| crystal | symmetry | expt. | theory | calculated band-gap energy [eV] |
|---|---|---|---|---|
| tetragonal silver copper tantalum sulfide (AgCu2TaS4) | P-42m | - | DFT (r2SCAN) | 2.0 |
| tetragonal MgCu2SiS4 | I-4 | MgCu2SiS4 (Pmn21): optical gap 3.2 eV (at an unstated temperature, by diffuse reflectance) | hybrid DFT (HSE06) | 3.2 |
| monoclinic zinc tin phosphide (ZnSnP2) | C2 | ZnSnP2 (I-42d): band gap 1.66 eV | hybrid DFT (HSE06) | 1.2 |
| monoclinic Co8OsO32S7 | Pm | - | hybrid DFT (HSE06) | 2.7 |
| trigonal vanadium sulfide (V17S32) | P-3m1 | - | DFT (r2SCAN) | 0.0 |
| tetragonal CuBiOS | P4/nmm | band gap 1.07 eV (powder, infrared diffuse reflectance) | r2SCAN+D4 | 0.8 |
| Bi3SbS6 | Pm | - | G0W0 with spin-orbit coupling | 1.3 |
| tetragonal SnGe2Se6 | I-42d | - | hybrid DFT (HSE06) | 2.5 |
| rhombohedral zirconium telluride (ZrTe) | R-3m | - | DFT (r2SCAN) | 0.0 |
| Ac4Sc3O10 | P21/c | - | DFT (r2SCAN) | 0.0 |
| D022 Al3Ta | I4/mmm | band gap 0 eV (metallic, no gap) | DFT (r2SCAN) | 0.0 |
| cristobalite-type BPO4 | - | - | hybrid DFT (HSE06) | 9.6 |
| triclinic H9O49PbFe5S12 | P1 | - | r2SCAN+U+rVV10 | 2.3 |
| monoclinic V2U2CuKO12 | P2_1/c | - | DD-r2SCANH with spin-orbit coupling | 3.7 |
| triclinic lanthanum neptunium tantalum oxide (La6NpTa17O54) | P-1 | - | hybrid DFT (HSE06) | 3.5 |
| Cd2ZnSe3 | Pnma | Cd2ZnSe3 (alloy, P63mc): band gap 1.99 eV (295 K, photoluminescence) | hybrid DFT (HSE06) | 1.9 |
| monoclinic ordered In0.25Ga0.75Te | Pm | - | hybrid DFT (HSE06) | 1.5 |
| tetragonal calcium yttrium oxide (Ca3YO4) | P4/mmm | - | DFT (r2SCAN) | 0.0 |
| monoclinic Na7EuBe8SiO32As7 | C2 | - | PBE0 | 3.1 |
| monoclinic Tl6ZnAu10PdAs4P8 | Pm | - | DFT (LDA) | 0.0 |
| trigonal CuBTe2 | P-3m1 | - | HSE06+D3 | 0.0 |
| rhombohedral ScH2Br | R-3m | - | an optimally tuned hybrid with spin-orbit coupling | 1.1 |
| tetragonal titanium nitride (Ti16N17) | I4/m | - | r2SCAN+rVV10 | 0.0 |
| CsRb2NaW2S8 | P-3m1 | - | HSE06+D3 | 2.9 |